DFT results

Compound  Symmetry  Case  experimental value  Functional  E_form [eV/atom]
rock-salt thorium monocarbide  -  NM calculation  ThC (Fm-3m): formation enthalpy -123.8 kJ/mol, or -0.6418 eV/atom (298 K, standard enthalpy of formation)  r2SCAN meta-GGA  -0.41
ZnBeSi2N4  I-4  -  -  HSE06+D3  -1.14
UNi8  I4/mmm  -  -  r2SCAN meta-GGA  -0.09
BaSb2B2O7  R32  -  -  r2SCAN meta-GGA  -2.26
K2NaFeO3  Cmce  -  -  r2SCAN meta-GGA  -1.56
BaAg4As2  P42/mnm  -  -  r2SCAN meta-GGA  -0.40
Hf2Ta2Rh  I4/mmm  -  -  r2SCAN meta-GGA  -0.37
Sc3InO  Pm-3m  -  -  r2SCAN+rVV10  -1.65
Ca2NbO4Br  Pbcm  -  -  r2SCAN meta-GGA  -3.00
Ti2V2C3  R-3m  -  -  r2SCAN+rVV10  -0.83
Hf2ZrN2  P-3c1  -  -  r2SCAN meta-GGA  -1.56
HgP  C2/m  -  -  rev-vdW-DF2  0.13
Tl2TiO3  Pnma  -  -  r2SCAN meta-GGA  -1.99
Ba2Au2In  C2/c  -  -  r2SCAN meta-GGA  -0.73
cubic yttria  -  -  formation enthalpy -1905.3 kJ/mol (298 K)  r2SCAN+rVV10  -3.92
Cu5Au6  Immm  -  -  DFT-LDA  -0.01